When delafossite CuFeO2 (R-3m) is calculated with BEEF-vdW (remark: in its own antiferromagnetic order), the net magnetization is 0.00 μB/atom. Experiment gives it a saturation moment per atom of 1.25 μB (delafossite, rhombohedral, powder, in a saturating field, 8 K, pulsed-field magnetization).

We ran revPBE on tetragonal F₄LiY (I4₁/a, No. 88) and found that its elastic stiffness constant C33 is 134 GPa, its elastic stiffness constant C44 is 33.7 GPa and its elastic stiffness constant C66 is 23.3 GPa. Experiment gives it a C33 of 156 GPa (single crystal), a C44 of 40.9 GPa (single crystal) and a C66 of 17.7 GPa (single crystal).

When trigonal Bi₂Mg₃ is calculated with LAK, the formation energy from the elements is -0.13 eV/atom. In experiments on it, the formation enthalpy is -0.317 eV/atom.

When α-O₅V₂ is calculated with r2SCAN0, the lattice constant a is 3.529 Å, the unit-cell edge length b is 11.340 Å and the lattice parameter c is 4.431 Å. When O5V2 (Pmmn) is measured, a = 11.51, c = 4.37 Å (single crystal, on the paper's own axes).

When tetragonal Au₂Ge₂La (I4/mmm, No. 139) is calculated with HSE06+D3, the mean atomic volume is 19.9 Å^3/atom.

We ran PBEsol on Bi4Ge3O12 (I-43d) and found that its formation energy from the elements is -1.53 eV/atom.

We ran r2SCAN on tetragonal AgLaSb₂ (P4/nmm, No. 129) and found that its formation energy from the elements is -0.85 eV/atom.

We ran r2SCAN+D4 on tetragonal Rh₂SnTi (I4/mmm, No. 139) and found that its formation energy from the elements is -0.80 eV/atom.

When cubic INa (Fm3̄m, No. 225) is calculated with HSE06+D3, the high-frequency dielectric constant ε_∞ is 3.31. Experimentally, it has an electronic permittivity of 2.91 (NaCl structure, square of refractive index).

We ran PBE+U on orthorhombic AgI₂O₈V (Pccn, No. 56) and found that its mean atomic volume is 15.2 Å^3/atom.

When D03 Fe₃Ga (Fm3̄m, No. 225) is calculated with revTPSS, the mean atomic volume is 11.4 Å^3/atom. In experiments on Fe3Ga (Pm-3m), the volume is 12.67 Å³/atom (diffraction).

We ran B3LYP on SrGeO3 (Pm-3m) and found that its static dielectric constant ε_0 is 25.3. As measured, it has a static permittivity of 100 (perovskite, approximate, powder compact, capacitance at 100 kHz, decompressed high-pressure phase, far-IR reflectivity and capacitance).

We ran optB88-vdW on BaMn2Sb2 (I4/mmm) and found that its longitudinal sound speed is 3.35 km s⁻¹, its transverse acoustic velocity is 1.81 km s⁻¹ and its Debye temperature θ_D is 200 K. When BaMn2Sb2 (I4/mmm) is measured, the Debye temperature is 207 K (tetragonal ThCr2Si2-type, calorimetric, PPMS calorimetry).

We ran PBE on orthorhombic ZnSb (Pbca) and found that its rigidity modulus μ of the isotropic aggregate is 28.4 GPa, its polycrystalline Young's modulus E is 70.9 GPa, its isotropic Poisson ratio ν is 0.251, its elastic stiffness constant C11 is 81.1 GPa, its elastic stiffness constant C12 is 29.4 GPa and its elastic stiffness constant C13 is 29.0 GPa. In experiments on ZnSb (Pbca), the shear modulus is 32.2 GPa (at 300 K, from ultrasonic elastic constants), the Young's modulus is 80.6 GPa (single crystal, 300 K, Hill average of ultrasonic elastic constants) and the Poisson's ratio is 0.253 (single crystal, 300 K, Hill average of ultrasonic elastic constants).

We ran r2SCAN+rVV10 on tetragonal Na₃PS₄ (P4̄2₁c, No. 114) (remark: without LO-TO splitting) and found that its highest Γ-point phonon frequency is 561 1/cm. In the lab, it shows a highest zone-centre phonon of 570 cm⁻¹ (powder, 100 K, Raman).

When half-Heusler CoSbZr is calculated with rev-vdW-DF2, the lattice constant a is 6.066 Å. In experiments on it, a = 6.074 Å (300 K, powder XRD).

When cubic IrSn₂ (Fm3̄m, No. 225) is calculated with PET-OMATPES (a learned potential that was trained on r2SCAN), at its own relaxed structure and not DFT's, the formation energy from the elements is -0.31 eV/atom.

We ran r2SCAN+D3 on B20 CoSi and found that its elastic stiffness constant C33 is 440 GPa, its elastic stiffness constant C44 is 141 GPa and its elastic stiffness constant C66 is 141 GPa. When it is measured, the C44 is 115.9 GPa (single crystal, 300 K).

We ran PBEsol on PdH (Fm-3m) and found that its lattice constant a is 4.072 Å. Experiment gives it a = 4.09 Å.

We ran revTPSS on cubic perovskite F₃KNi and found that its calculated energy gap is 2.16 eV. Experimentally, it has a band gap of 6.2 eV (cubic perovskite, approximate value).

We ran LDA on wittichenite BiCu₃S₃ (remark: it relaxed far from the starting structure) and found that its lattice constant a is 6.206 Å, its unit-cell edge length b is 7.352 Å and its lattice parameter c is 10.406 Å. When it is measured, a = 6.706 Å (300 K, powder XRD, on the paper's own axes).

When B2 GaRh is calculated with PBEsol, the lattice constant a is 2.994 Å. Experimentally, GaRh (Pm-3m) has a = 3.01 Å (CsCl type).

We ran rev-vdW-DF2 on monoclinic O₃Sm₂ (remark: 4f levels left out) and found that its calculated minimum direct energy gap is 3.89 eV. Experiment gives O3Sm2 (B-form, C2/m) an optical gap of 5.04 eV (film, 298 K, UV absorption edge).

We ran r2SCAN, corrected for spin-orbit coupling on monoclinic Bi₄CsTe₆ (C2/m, No. 12) and found that its formation energy from the elements is -0.37 eV/atom.

When Li2MoO4 (R-3) is calculated with revPBE+D3, the static dielectric constant ε_0 is 5.4. Experiment gives it a static permittivity of 5.5 (ceramic, microwave frequency, sintered at 540 C).

We ran LDA on spinel Mn₂O₄Zn (remark: the same as without the splitting, since it is a metal in LDA) and found that its highest Γ-point phonon frequency including LO-TO splitting is 700 1/cm.

We ran AM05 on orthorhombic Ba₄O₁₀Ru₃ (Cmce, No. 64) and found that its calculated energy gap is 0.00 eV.

When orthorhombic BRe₃ (Cmcm, No. 63) is calculated with vdW-DF3-opt2, the lattice constant a is 2.894 Å, the unit-cell edge length b is 9.373 Å and the lattice parameter c is 7.306 Å. Experimentally, it has a = 2.89, b = 9.313, c = 7.258 Å (diffraction, on the paper's own axes).

When tetragonal Mn₂Sb (P4/nmm, No. 129) is calculated with SCAN, the spin magnetic moment of Mn is 4.15 μ_B. In the lab, it shows an ordered moment of 3.9 μB (Cu2Sb type, for Mn, Mn2 site, antiparallel to Mn1).

When alpha-Ti (P63/mmc) is calculated with vdW-DF2, the bulk modulus B_0 is 106 GPa. In the lab, Ti (P63/mmc) shows a bulk modulus of 107 GPa (hcp, polycrystal).

We ran HSE06 on monoclinic In₂Na₂S₆Si (Cc, No. 9) (r²SCAN-relaxed geometry) and found that its calculated minimum direct energy gap is 3.46 eV. When In2Na2S6Si (Cc) is measured, the band gap is 3.27 eV (monoclinic).

When alpha-MoNa₂O₄ is calculated with B3LYP (remark: of the electrons alone, at long wavelengths), the refractive index is 1.64 and the birefringence δ is 0.000. In experiments on MoNa2O4 (Fd-3m), the refractive index is 1.714 (powder, at 589 nm, grain immersion).